According to vdW-DF-cx, V5Si3 (space group I4/mcm) has an a-axis lattice constant of 9.335 Å and a lattice parameter c of 4.689 Å. Experiment gives it a = 9.428, c = 4.755 Å (tetragonal).

At the revPBE level, β-iron monoboride (space group #62) shows an a-axis lattice constant of 5.446 Å, a lattice parameter b of 2.955 Å and a lattice parameter c of 4.011 Å. As measured, it has a = 5.51, b = 2.95, c = 4.06 Å (powder, room-temperature XRD, on the paper's own axes).

According to revPBE+D3, monoclinic sodium aluminum fluoride (Na$_3$AlF$_6$) (space group #14) has an a-axis lattice constant of 5.454 Å, a lattice parameter b of 5.668 Å, a lattice parameter c of 9.544 Å and a lattice parameter β of 124.66 degrees. As measured, it has a = 5.392, b = 5.601, c = 7.756 Å (monoclinic alpha phase, powder, 5 K, P21/n setting, neutron diffraction, on the paper's own axes).

At the r2SCAN meta-GGA level, tetragonal barium manganese arsenide (BaMn$_2$As$_2$) (space group #139) shows an a-axis lattice constant of 4.162 Å and a lattice parameter c of 13.491 Å. Measurements on it find a = 4.169, c = 13.473 Å (tetragonal ThCr2Si2-type, single crystal, 293 K, single-crystal x-ray diffraction).